Calculated properties

LuRh3Ge2 (P6/mmm)
functional: DFT-r2SCAN
mean atomic volume: 16.5 Å³/atom

K2Cd2InP3 (Amm2)
functional: HSEsol
calculated direct band gap: 1.25 eV
ρ_calc: 3.42 g/cm3
E_hull (compound itself excluded from the hull): 132 meV/atom

RbCdZrF7 (P21/m)
functional: DFT-r2SCAN
mean atomic volume: 14.5 Å³/atom

Co3Al2Si (P-3m1)
functional: DFT-r2SCAN
calculated energy band gap: 0.00 eV

RbSnCl3 (P213)
functional: DFT-r2SCAN
ρ_calc: 2.74 g/cm3
E_hull (compound itself excluded from the hull): 37 meV/atom
E_coh: 3.18 eV per atom

EuIr3P (I4/mmm)
functional: DFT-r2SCAN
ρ_calc: 14.84 g/cm3
E_hull (compound itself excluded from the hull): 30 meV/atom
E_coh: 6.09 eV per atom
D(EF): 0.67 per eV per atom

LaGdAl4 (F-43m)
functional: DFT-r2SCAN
formation enthalpy: -0.53 eV per atom

Mn2Co2Si (I41md)
functional: r²SCAN+rVV10
mean atomic volume: 11.5 Å³/atom

MnRhAs (P4/nmm)
functional: DFT-r2SCAN
largest local moment: 2.93 μB
saturation magnetization: 0.00 T
magnitude of the spin polarization at the Fermi level: 0.0 %
energy of the lowest non-ferromagnetic order relative to the ferromagnetic state: -36 meV per magnetic atom
measured: MnRhAs (hexagonal Fe2P-type, P-62m): ordered moment = 3.55 μB (for Mn, 6 K, neutron diffraction)

SrB (Cmcm)
functional: DFT-r2SCAN
formation enthalpy: -0.10 eV per atom

Si9O16(OH)4 (C2)
functional: r²SCAN+rVV10
formation enthalpy: -2.68 eV per atom

CsLuCd2Te4 (P3m1)
functional: DFT-r2SCAN
mean atomic volume: 37.1 Å³/atom

YPtSi (Pnma)
functional: DFT-r2SCAN
formation enthalpy: -1.28 eV per atom

Ta5Si3C Nowotny phase
functional: DFT-r2SCAN
ρ_calc: 12.79 g/cm3
E_hull (compound itself excluded from the hull): 1 meV/atom
E_coh: 7.42 eV per atom
D(EF): 0.41 per eV per atom

antiperovskite Mn3ZnC (Pm-3m)
functional: DFT-PBE
ρ_calc: 6.97 g/cm3
E_hull (compound itself excluded from the hull): 49 meV/atom
E_coh: 4.15 eV per atom
D(EF): 0.43 per eV per atom

TlCuMn3Se4 (Cmme)
functional: DFT-r2SCAN
net spin moment: 0.00 Bohr magnetons per atom